{"compound": "ScFeSi", "space_group": "P4/nmm", "method": "DFT-PBEsol", "electronic DOS in a window of about ±0.4 eV centered on the Fermi energy [states/eV per atom]": 0.868}
{"compound": "Pb2SeTe (11-20)", "space_group": "R3m", "system": "4.3 Å thin film", "method": "HSEsol", "computed lowest direct band-gap energy E_dir [eV]": 1.682, "expt.": "bulk PbSe0.5Te0.5 (alloy, Fm-3m): band gap 0.3 eV (300 K, optical gap)"}
{"compound": "HC2N3", "space_group": "Cmc21", "system": "neutral vacant hydrogen site, supercell size: 48 atoms", "method": "mBEEF", "computed largest energy gap near the Fermi level [eV]": 3.787, "computed HOMO-LUMO gap [eV]": 1.291}
{"compound": "Sn4S3Se2Te3", "space_group": "Cm", "system": "Ga substituting for Sn (next to 3 S, 2 Se and 1 Te), 1 in 8", "method": "DFT-r2SCAN", "lattice constant a [Å]": 13.00, "unit-cell edge length b [Å]": 8.203, "unit-cell edge length c [Å]": 7.401, "mean dopant–neighbour distance over the 6 closest atoms [Å]": 2.656, "relative variation of the volume per atom [%]": -2.027}
{"compound": "TaMo3S7Se", "space_group": "P3m1", "system": "bromine substitutional on sulfur (site 3 of 7), 1 in every 28 substituted", "method": "optB86b-vdW", "remark": "doubtful: it includes the strain energy of another functional's geometry", "energy of substitution [eV]": -0.16}
{"compound": "Nb6Zn7", "space_group": "R-3m", "system": "Ga substituting for Zn (6-fold site), 1 in 28", "method": "DFT-PBEsol", "energy of substitution [eV]": -0.57}
{"compound": "Sr2Ni9Ga", "space_group": "Cmmm", "system": "aluminum substitutional on gallium, 1 in every 4 substituted", "method": "DFT-PBEsol", "lattice constant a [Å]": 4.998, "unit-cell edge length b [Å]": 8.680, "unit-cell edge length c [Å]": 7.798, "mean dopant–neighbour distance over the 8 closest atoms [Å]": 2.477, "relative variation of the volume per atom [%]": 0.061}
{"compound": "V2Ru3Zn", "space_group": "P4/mmm", "system": "copper substitutional on ruthenium (next to 6 Ru and 8 V), 1 in every 12 substituted", "method": "r2SCAN+SOC", "remark": "doubtful: it includes the strain energy of another functional's geometry", "energy of substitution [eV]": 0.71}
{"compound": "CsRb3Sc4S8", "space_group": "R3m", "method": "MACE-MPA-0 (machine-learned potential)", "volume per atom [A^3/atom]": 25.3}
{"compound": "Hf3Ti4N7", "space_group": "I4mm", "system": "Zr substituting for Ti (site 4 of 4), 12.5% Zr", "method": "DFT-HSE06", "electronic DOS in a window of about ±0.4 eV centered on the Fermi energy [states/eV per atom]": 0.308}
{"compound": "Sr2PdPt3Sb4", "space_group": "P-4m2", "method": "DFT-PBEsol", "electronic DOS in a window of about ±0.4 eV centered on the Fermi energy [states/eV per atom]": 0.474}
{"compound": "Ir2PdSn4", "space_group": "R-3m", "system": "Zn substituting for Sn (6-fold site), 1 in 16", "method": "PET-OMat-S (machine-learned potential)", "energy of substitution [eV]": 0.79}
{"compound": "SiSb2Te4", "space_group": "R-3m", "method": "r2SCAN+rVV10", "heat of formation [eV atom⁻¹]": -0.02}
{"compound": "Ti2CrCo (110)", "space_group": "Fm-3m", "system": "4.2 Å thin film", "method": "vdW-DF-C09", "electronic DOS in a window of about ±0.2 eV centered on the Fermi energy [states/eV per atom]": 1.399, "spin polarisation near the Fermi level [%]": -35.51, "largest single-site spin moment (m_max) [μ_B]": 2.434}
{"compound": "NbW3S6Se2", "space_group": "Imm2", "system": "As substituting for Se, 1 in 4", "method": "r2SCAN+D3(BJ)", "electronic DOS in a window of about ±0.4 eV centered on the Fermi energy [states/eV per atom]": 0.402}
{"compound": "PdNiCu2 (10-10)", "space_group": "R-3m", "system": "4.5 Å thin film", "method": "HISS", "computed electronic band gap [eV]": 0.00}